formula  space group  system  lab value  theory  remark  result
Sc3CoAg2  Cmmm, No. 65  -1.2% equibiaxial strain in (001)  -  r²SCAN+rVV10  -  density of states within about 0.4 eV of the Fermi level 0.706 states/eV per atom; energy relative to the unstrained cell 2.171 meV/atom; mean in-plane stress, positive in tension -1.321 GPa
PtNi3S6  R3, No. 146  -  -  r²SCAN+rVV10  -  density of states within about 0.4 eV of the Fermi level 0.557 states/eV per atom
HfScIr2  P42/mmc, No. 131  uniaxially strained by +3.6% along [100]  -  optB88-vdW  doubtful: the cells may differ in a second way, such as a distortion that only some of them made, so their differences needn't come from the stated change  density of states within about 0.4 eV of the Fermi level 0.577 states/eV per atom
WRu6Ti5  Cmmm, No. 65  -  -  DFT-PBEsol  -  density of states within about 0.4 eV of the Fermi level 0.759 states/eV per atom
spinel MgV2O4  Fd-3m  -  ordered moment 0.47 μB (for V, the component along c, at a low temperature, by neutron diffraction, on a single crystal)  mBEEF  not the ground state  density of states within about 0.4 eV of the Fermi level 0.525 states/eV per atom; spin polarisation near the Fermi level 100 %; largest spin moment on one atom 1.925 μB
Pt5S5O3  Cm, No. 8  -  -  DFT (LDA)  -  density of states within about 0.4 eV of the Fermi level 0.376 states/eV per atom
In4Sn4BiSb3  Cm, No. 8  -  -  MS0  -  density of states within about 0.4 eV of the Fermi level 0.422 states/eV per atom
ScHf2Fe9  R-3m, No. 166  uniaxially strained by -3% along [0001]  -  DFT-r2SCAN  -  density of states within about 0.4 eV of the Fermi level 0.572 states/eV per atom; spin polarisation near the Fermi level -7.01 %; largest spin moment on one atom 2.442 μB